Simulation summary

SrHgAsH in P3m1 by MACE-MPA-0+D3(BJ) (machine-learned potential) -> mean atomic volume 20.8 Å³/atom
Hf3PtSe8 in P-3m1, -1.6% (0001) biaxial strain by r2SCAN+D3(BJ) -> ε_zz (z normal to the (0001) plane) 0.991 %
NbPd2Al in P4/mmm, under 2 GPa pressure by r²SCAN -> volumetric change -1.027 %
SnCd2SSe2 in P3m1 by r²SCAN -> E_form -0.59 eV/atom
MgO in Fm-3m, +0.75% uniaxial strain along [111] by PET-OMat-S (machine-learned potential) -> mean atomic volume 9.7 Å³/atom [measured: unstrained MgO (Fm-3m): volume = 9.34 Å³/atom (diffraction)]
LuNbS4 in P2/c by HSE -> E_form -1.41 eV/atom
Sc2Co2MnCuGe4 in C222 by r²SCAN -> net magnetic moment μ 0.59 Bohr magnetons per atom
Nb2MoO8 in P1, +2.4% (001) biaxial strain by SevenNet-l3i5 (machine-learned potential) -> mean atomic volume 15.2 Å³/atom
Mn5Al2 in R-3m by r²SCAN (remark: doubtful) -> mean atomic volume 13.5 Å³/atom
ordered Mg0.5Hg0.5O in R-3m, under 8 GPa pressure by DD-r2SCANH -> calculated minimum direct energy gap 4.069 eV
Li3Lu3Zn2Ag in P-62m by r2SCAN+SOC -> near-Fermi-level density of states (DOS, window half-width ≈ 0.4 eV) 0.734 states/eV per atom, formation energy referenced to the P-62m phases of LiLuZn and LiLuAg -2.948 meV/atom
BaMn2SbAs in I4mm by HSE (remark: not the ground state; doubtful: it relaxed to a cell whose proportions differ from the given one's by over 8%; without LO-TO splitting) -> top zone-centre optical mode 200 1/cm
TaRuP in F-43m by GGA-PBEsol -> E_form -0.54 eV/atom
K3PS3 in R3m by HSE -> E_form -1.00 eV/atom
Y4BiP2Se in P2/m by GGA-PBEsol -> compression modulus 80 GPa
MgYIr2Ga2 in P-3m1 by HSE12s -> near-Fermi-level density of states (DOS, window half-width ≈ 0.2 eV) 0.163 states/eV per atom
Zr2TaSi2 in P4/mbm by PET-OMat-S (machine-learned potential) -> frequency of the lowest Γ-point optical mode (negative values denote imaginary frequencies) 100.1 1/cm
Rh3In in Pm-3m by r²SCAN (remark: without LO-TO splitting) -> top zone-centre optical mode 218 1/cm
ordered In0.25Ga0.25Al0.5N in Amm2 by r²SCAN -> lattice parameter a 3.220 angstrom, cell length b 6.458 angstrom, lattice constant c 9.138 angstrom, ρ 5.148 g cm⁻³, average nearest-neighbor distance ⟨d_NN⟩ 1.928 angstrom, shortest In–X distance (X in the first shell) 2.093 angstrom
chalcopyrite ZnGeP2 in I-42d, +1.2% (001) biaxial strain by GGA-PBEsol -> energy relative to the unstrained structure 1.974 meV/atom, mean in-plane stress (negative in compression) 1.539 GPa
Ga3BP4 in R3m, +1% [0001] uniaxial strain by PET-MAD-S 1.6 (machine-learned potential) -> mean atomic volume 18.1 Å³/atom
LaZnCu4 in F-43m by GGA-PBEsol -> bulk resistivity at room temperature 32.0 μΩ-cm
Al4PN3 in P-43m by HSE (remark: doubtful: it includes the strain energy of another functional's geometry) -> E_form -1.00 eV/atom
PbTiO3 in R3m, on the lattice of PbHfO3 by HSE -> calculated band gap 3.88 eV